[optPBE-vdW] Ru5RhCo10 [C222] (remark: doubtful: it includes the strain energy of another functional's geometry): enthalpy of formation = 0.16 eV/atom
[DFT (r2SCAN)] CZGeSe [Pmn2_1, No. 31]: mean atomic volume = 21.8 A^3/atom [lab value: Cu2ZnGeSe4 (I-42m): volume = 21.73 Å³/atom (diffraction)]